Calculated properties

orthorhombic TiPdCdZn [Pmm2] | DFT (PBEsol) | bulk modulus: 126 GPa
rhombohedral Hf$_2$CO [R$\bar{3}$m] | AM05 | density of states within about 0.4 eV of the Fermi level: 0.271 states/eV per atom
SnGe3Si2N8 [C2], neutral Ge-on-Si antisite, 28-atom cell | DFT (PBEsol) | computed widest gap near the Fermi level: 1.863 eV | computed gap between filled and empty levels: 1.863 eV
cubic Si$_7$Ge [P$\bar{4}$3m] | DFT (PBEsol) (remark: doubtful: it includes the strain energy of another functional's geometry) | energy of mixing from Ge and Si in the Fd-3m structure: 4.892 meV/atom
SSeTeZn3 [P3m1, trigonal] | Stillinger-Weber (force field) | lowest optical phonon at the zone centre (negative if imaginary): 63.88 cm⁻¹
monoclinic Na$_5$Cl$_3$Br$_2$ (100) surface [C2/m], 13.6 Å slab | HSE06@PBE | computed smallest direct gap: 5.637 eV
cubic caesium iodide (001) surface [Fm$\bar{3}$m], 11.7 Å slab | r2SCAN meta-GGA | ionization potential: 5.7 eV [observed: CsI (Pm-3m): ionisation energy = 6.45 eV (photoelectric threshold)]
W [Im-3m], (111) surface, 22.8 Å film | EAM (force field) | surface energy: 3.3 J/m² [observed: W (Im-3m): mean surface energy = 2.9 J/m² (crystal-vapor)]
NiAs-type NiTe [P63/mmc], (11-20) surface, 9.9 Å film | DFT (PBE) | work function: 4.6 eV
orthorhombic RuNiSi$_4$ [Cmmm], platinum incorporated on the ruthenium sublattice (PtRu), biaxially strained by +3% in the (110) plane ({100} in cubic notation), substituted fraction 1/4 | DFT (PBE) | density of states within about 0.4 eV of the Fermi level: 0.285 states/eV per atom
tetragonal SnSi$_5$ (100) surface [I$\bar{4}$m2], 5.9 Å layer with hydrogen surface passivation | HSE06@PBE | computed smallest direct gap: 1.734 eV
triclinic TaNbTiVSe$_8$ [P$\bar{1}$] | DFT (PBEsol) | volume: 20 Å³ per atom
1H-CaAlSi [P-6m2], (11-20) surface, 10.5 Å film | DFT (PBEsol) | work function: 4.2 eV
monoclinic Pb$_3$Sn$_2$S$_5$ [C2/m] | DFT (PBEsol) | formation energy: -0.5 eV per atom
CrAs [Pnma], (010) surface, 3.6 Å film | r2SCAN meta-GGA | net magnetic moment: 1.5 μB per atom
tetragonal Pb$_2$SSe (110) surface [P4/mmm], 6.0 Å slab | r2SCAN meta-GGA | computed band gap: 1.9 eV [observed: bulk PbS0.5Se0.5 (alloy, Fm-3m): band gap = 0.33 eV (300 K)]
monoclinic In$_3$Al$_5$GaN$_9$ [Cm], short dopant–dopant distance | PET-OMat-S (machine-learned potential) | interaction energy of the pair (negative for attraction): 0.009 eV
monoclinic Mg$_3$Zn$_2$O$_5$ [C2/m] | DFT (PBEsol) | lowest optical phonon at the zone centre (negative if imaginary): 135.9 cm⁻¹
CsK3S6 [Cm] | PET-OMAD-S+D3(BJ) (machine-learned potential) | shear modulus (Hill average): 11.74 GPa | Young's modulus (Hill average): 29.98 GPa | highest zone-centre vibration of the computed cell: 458.8 cm⁻¹ | Poisson's ratio (Hill average): 0.277 | longitudinal speed of sound in a polycrystal: 3.644 km/s | transverse speed of sound in a polycrystal: 2.023 km/s
S2 Se2 V1 W1 [P-6m2], phosphorus incorporated on the selenium sublattice, 1 out of 8 | PBE+D3(BJ) (remark: doubtful) | net spin moment of the cell: 2.148 μB
triclinic Ga$_3$Al$_3$AsSb$_5$ [P1], neutral arsenic antisite on the gallium site (AsGa) (next to 1 As and 3 Sb), periodic cell with 24 atoms | DFT-LDA | mean outward shift of the defect site's first shell of neighbours: 0.119 Å | largest shift of a host atom: 0.146 Å
cubic Na$_6$MnCl$_8$ [Fm$\bar{3}$m] | r2SCAN meta-GGA | largest spin moment on one atom: 4.545 μB
trigonal Bi$_2$Se [P$\bar{3}$m1] | r2SCAN meta-GGA | lattice constant a: 4.233 Å | lattice constant c: 24.48 Å
trigonal Ga$_4$Te$_3$Se [P3m1], phosphorus incorporated on the tellurium sublattice (PTe) (site 2 of 3), 1 in every 12 substituted | r2SCAN+D3(BJ) (remark: doubtful: the moment doesn't fit the electron count, so bands are partly filled on this k-mesh) | net spin moment of the cell: 0.556 μB | largest spin moment on one atom: 0.045 μB
Pt2Mo-type VNi$_2$ (100) surface, 3.8 Å slab | DFT (PBE) | surface energy: 2.6 J/m²
tetragonal aluminium thiophosphate (100) surface [I$\bar{4}$], 5.5 Å slab | DFT-LDA | electron affinity: 3.6 eV
tetragonal Hf$_3$ZrO$_8$ [P$\bar{4}$2m] | PBE0@PBE | computed widest gap near the Fermi level: 7.132 eV | computed gap between filled and empty levels: 7.132 eV
monoclinic GeSi$_3$ [Pm] | DFT (PBE) | computed widest gap near the Fermi level: 0.573 eV | computed gap between filled and empty levels: 0.573 eV
trigonal InGa$_3$Se$_4$ [P3m1], silicon incorporated on the indium sublattice (SiIn), 1 in every 4 substituted | r2SCAN+D3(BJ) | lattice constant a: 3.811 Å | mean distance from the doped site to its 4 nearest neighbours: 2.377 Å
NbWMo, thin (010)-oriented layer, approximately 9 Å thick, indexed in the unit cell of the ordered structure | DFT (PBEsol) | density of states within about 0.2 eV of the Fermi level: 0.859 states/eV per atom
trigonal In$_2$AlP$_2$As (11$\bar{2}$0) surface [P3m1], 4.2 Å slab | DFT (PBE) | electron affinity: 3.6 eV
HInO2 [Pmn21], (100) surface, 8.3 Å film | PW91 | ionization potential: 6.1 eV